DFT-r2SCAN predicts that BiGaO3 (Cm, monoclinic) has a formation energy of -1.7 eV/atom. DFT-r2SCAN gives Lu2Ni4SiP3 (P4mm, tetragonal) a width of the hyperbolic range of photon energy of 0.00 eV, a chroma C* of 5, a lightness L* of 71, a redness a* of 5, a yellowness b* of 2 and a least plasma energy over polarisations of 4.23 eV. r2SCAN+rVV10 predicts that KSbF6 (Ia-3) has a volume of 16 Å³/atom. DFT-PBEsol gives Ti2Os (Cmcm, orthorhombic) a density of 10.59 g/cm³ and a states at Fermi level of 0.79 per eV per atom. DFT-r2SCAN predicts that InGaO3 (Ibca, orthorhombic) has a density of 6.73 g/cm³, an energy above competing phases of 66 meV/atom and a cohesive energy of 4.66 eV/atom. DFT-r2SCAN predicts that LaOCl (R-3m, rhombohedral) has a volume of 23 Å³/atom. When LaOCl (P4/nmm) is measured, the volume is 19.46 Å³/atom (diffraction). r2SCAN+rVV10 predicts that Rb2Hg2PdCl8 (C2/m, monoclinic) has a magnetic moment of 0.0 μB/atom. r2SCAN+rVV10 predicts that Na2LiAuTe2 (C2/c, monoclinic) has a volume of 28 Å³/atom. r2SCAN+rVV10 gives Pb2SnBrF5 (Cm) a lowest optical vibration at Γ of 35 cm⁻¹, a highest vibration at Γ, with the longitudinal shift of 399 cm⁻¹ and a least principal static permittivity of 18.02. rev-vdW-DF2 gives PbI2 (P4/nmm) a theoretical band gap of 1.5 eV. Measurements on PbI2 (P-3m1) find a band gap of 2.5 eV (earlier measurements by other methods). DFT-r2SCAN predicts that Li5Sr (P6/mmm) has a volume of 27 Å³/atom. r2SCAN+rVV10 predicts that Ba2AgF6 (I4/mmm, tetragonal) has a density of 5.78 g/cm³, an energy above competing phases of 33 meV/atom, a cohesive energy of 4.67 eV/atom and a states at Fermi level of 0.07 per eV per atom. DFT-r2SCAN predicts that NaMgAl(CN2)F4 (Pnma, orthorhombic) has an energy above competing phases of 68 meV/atom. r2SCAN with independent particles and HSE06's gap, where absorption reaches 1 per μm gives KCuZrS3 (Cmcm, orthorhombic) (remark: by direct transitions alone, 0.05 eV above the indirect gap) a photon energy at which absorption reaches 1 per μm of 1.54 eV. r2SCAN+rVV10 gives MgZr2CF4 (P-3m1, trigonal) a least plasma energy over polarisations of 0.01 eV, a share of sunlight that a flat surface absorbs of 45 %, a plasmonic quality −ε1/ε2 at 1550 nm of 2.66, a reflectance at 1550 nm of 67 % and a contrast of the reflectance between polarisations at 1550 nm of 72 points. r2SCAN, from the Fermi surface predicts that Pd2MnIn (Fm-3m, cubic) has a mean plasma frequency of 7.35 eV. DFT-HSE06 predicts that BSeBr (Pnma) has a theoretical band gap of 2.9 eV. DFT-r2SCAN gives Ti2NbC3 (P63/mmc, hexagonal) a magnetic moment of 0.0 μB/atom. Boltzmann equation in PET-MAD, on a structure that the potential relaxed and DFT didn't predicts that K3Ba2As3 (I-42m, tetragonal) (temperature: 300) has a share of the lattice thermal conductivity that is tunnelling between modes at 300 K by the Boltzmann equation in a learned potential of 20 %, a share of the heat-carrying phonons' scattering that is by four-phonon collisions at 300 K by the Boltzmann equation in a learned potential of 16 % and a free path beyond which half of the heat is carried at 300 K by the Boltzmann equation in a learned potential of 13.9 nm. DFT-r2SCAN gives InGeSbO6 (P312, trigonal) a density-of-states mass of the electrons of 0.24 mₑ, an electron mass in the lightest direction of 0.23 mₑ, an electron mass in the heaviest direction of 0.26 mₑ, an electrons' distance to the next band at their edge of 4.49 eV, a density-of-states mass of the holes of 14.82 mₑ and a hole mass in the lightest direction of 1.62 mₑ. DFT-HSE06 predicts that Ca(ClO2)2 (P-1) has a theoretical band gap of 4.3 eV. r2SCAN+rVV10 gives YGaI (R-3m, rhombohedral) a volume of 29 Å³/atom. DFT-r2SCAN gives NaI (R-3m, rhombohedral) an electronic permittivity by r2SCAN of 3.21. Experimentally, NaI (NaCl structure, Fm-3m) has an electronic permittivity of 2.91 (square of refractive index). r2SCAN+rVV10 predicts that TlPSe2S (P42/mnm) has a density of 5.02 g/cm³, an energy above competing phases of 83 meV/atom and a cohesive energy of 3.11 eV/atom. r2SCAN+rVV10 predicts that NaTiO(PO4) (Cc) has a volume of 11 Å³/atom. DFT-r2SCAN gives CsNbWN4 (P63, hexagonal) a formation energy of -0.8 eV/atom. DFT-HSE06 gives vaterite CaCO3 (Ama2 model) a theoretical band gap of 6.6 eV. r2SCAN+rVV10 gives RbOs2P2 (I4/mmm) a magnetic moment of 0.0 μB/atom. r2SCAN+rVV10 gives NaScH4 (P4/mmm, tetragonal) a formation energy of -0.4 eV/atom. DFT-r2SCAN predicts that Li2PdBi (F-43m) has a width of the clear window above the lowest plasmon of 0.00 eV, a width of the hyperbolic range of photon energy of 0.00 eV, a chroma C* of 36, a lightness L* of 47, a redness a* of 25 and a yellowness b* of -26. DFT-r2SCAN gives CsY3Zn4Te2 (P63/mmc) a volume of 28 Å³/atom. r2SCAN with spin-orbit coupling predicts that BaSnI (R-3m, rhombohedral) has an inversion energy by r2SCAN (negative if inverted) of -0.19 eV.